Computed values

Sr2SSe [No. 166]; DFT-LDA; calculated E_gap 2.0 eV
Mg2ZnO3 [No. 164]; r2SCAN meta-GGA; density 4.751 g/cc; mean nearest-neighbour distance 2.104 Å; a 2.991 Å; unit-cell parameter c 7.306 Å; ⟨d⟩ from the Zn site to its 6 NNs 2.135 Å
Ga3Al2As4Sb [No. 160]; TM (remark: doubtful: the cell isn't fully relaxed); average volume per atom 24 Å³ per atom
Rb2LiAgThO4 [No. 8]; r²SCAN+D3(BJ); average volume per atom 17 Å³ per atom
YHBrI [No. 186]; SCAN+rVV10; electron effective mass 0.88 mₑ
ScTi2N3 [No. 164]; r2SCAN meta-GGA (remark: doubtful: two programs disagree under PBEsol); formation energy -2.0 eV/atom
FeCu2Ga4 [No. 139], (100) in-plane biaxial strain of -3%, no out-of-plane cell relaxation; r2SCAN meta-GGA (remark: without LO-TO splitting); maximum zone-center phonon frequency (no LO-TO splitting) 336 cm⁻¹
Y3PdAg2 [No. 123]; DFT (PBEsol); bulk resistivity × MFP, basal plane 10.64 10⁻¹⁶ Ω m²; c-axis resistivity–mean free path product 12.32 10⁻¹⁶ Ω m²; Poisson's ratio νH in the Hill approximation 0.335; polycrystalline longitudinal sound velocity 4.112 km/s; isotropic aggregate VS 2.047 km/s; elastic Debye temperature θD 243.2 K
Ca2SnS4 [No. 55]; r²SCAN+D3(BJ)-ATM; formation energy -1.7 eV/atom
CuAgGeS2Te [No. 8], (010)-plane biaxial strain: -1.5%; PBEsol+D3(BJ); calculated direct gap Eg,dir 0.195 eV
K2HfRuO6 [No. 225]; BLYP; total magnetic moment per atom 0.0 Bohr magnetons per atom
NbNi5 [No. 65]; r²SCAN+rVV10; average volume per atom 11 Å³ per atom
Mg2SiO4 [Cmc21]; PET-MAD-S 1.6 (machine-learned potential); average volume per atom 9 Å³ per atom; vs experiment: Mg2SiO4 (Pnma): volume 10.37 Å³/atom (295 K, diffraction)
GaP3 [No. 166]; r2SCAN meta-GGA; formation energy -0.1 eV/atom
AgCuMgSnTe4 [No. 82], under uniaxial strain of +1% in the [001] direction; B3PW91; calculated direct gap Eg,dir 1.106 eV
CoNiFe [No. 44]; DFT (PBEsol) (remark: without LO-TO splitting); maximum zone-center phonon frequency (no LO-TO splitting) 273 cm⁻¹
Cs2Rb2OAt2 [No. 139]; PET-MAD-S 1.6+D3(BJ) (machine-learned potential); average volume per atom 46 Å³ per atom
MgCd4SSe4 [No. 160]; PET-OMAD-S (machine-learned potential); modulus of rigidity (Hill average) 14.41 GPa; E_VRH 39.55 GPa; single-crystal elastic constant C11 75.54 GPa; single-crystal elastic constant C12 41.78 GPa; single-crystal elastic constant C13 37.26 GPa; single-crystal elastic constant C33 79.81 GPa
AuGaS2 [No. 122]; optB88-vdW; lowest q = 0 optical phonon frequency ν_opt (minus sign if imaginary) -25.72 cm⁻¹
Pt2HfGe2 [No. 139]; PET-OMat-S (machine-learned potential) (remark: doubtful: it relaxed to a cell whose proportions differ from the given one's by over 8%); lowest q = 0 optical phonon frequency ν_opt (minus sign if imaginary) -82.24 cm⁻¹
BaTa2O6 [No. 123]; SOGGA (remark: without LO-TO splitting); maximum zone-center phonon frequency (no LO-TO splitting) 887 cm⁻¹
PdNi2 [No. 69]; EAM (force field); highest phonon frequency at q = 0 for the cell used in the calculation 273.1 cm⁻¹
CuSeO3 [P-1], at 2 GPa; HSE06+D3(BJ) (remark: not the ground state); calculated E_gap 3.0 eV; vs experiment: CuSeO3 (phase not stated) at ambient pressure: band gap 3.9 eV
A15 Ta3Sn, (001) in-plane biaxial strain of -3.6%, no out-of-plane cell relaxation; optB88-vdW; DOS near EF (about ±0.2 eV) 1.119 states/eV per atom; strain energy Es 67.97 meV atom⁻¹; average in-plane stress (tensile positive) -18.00 GPa
Cd2ZnSeTe2 [No. 44]; Stillinger-Weber (force field); modulus of rigidity (Hill average) 23.45 GPa; E_VRH 60.94 GPa; Poisson's ratio νH in the Hill approximation 0.299; polycrystalline longitudinal sound velocity 3.765 km/s; isotropic aggregate VS 2.015 km/s; elastic Debye temperature θD 215.8 K
K2HOCl [P21/m], +2% uniaxial strain along [001], other dimensions held; r2SCAN meta-GGA; lowest q = 0 optical phonon frequency ν_opt (minus sign if imaginary) 56.63 cm⁻¹; ε∞ (isotropic average) 2.260; directionally averaged long-wavelength refractive index 1.503
SnPt2Se6 [P-3m1], +1% biaxial strain in the (0001) plane; r²SCAN+D3(BJ); a 3.794 Å; unit-cell parameter c 16.50 Å; density 7.936 g/cc; mean nearest-neighbour distance 2.586 Å; minimum first-shell distance around Se 2.524 Å; longest center-to-vertex distance in the Se coordination polyhedron 2.705 Å
FeC2N2S2 [C2/m], +0.75% uniaxial strain along [100]; r²SCAN+rVV10 (remark: not the ground state); total magnetic moment per atom 0.6 Bohr magnetons per atom
Ta3AgAu2 [C2/m]; WC; DOS near EF (about ±0.4 eV) 0.792 states/eV per atom
YSH [P63/mmc], +1% biaxial strain in the (11-20) plane; r2SCAN meta-GGA; average volume per atom 15 Å³ per atom
LiN3 [No. 12]; PET-OMAD-S (machine-learned potential); average volume per atom 11 Å³ per atom
ZnGa2SiAs4 [No. 121], (100)-plane biaxial strain: -2%; PET-OMAD-S (machine-learned potential); lowest q = 0 optical phonon frequency ν_opt (minus sign if imaginary) 69.59 cm⁻¹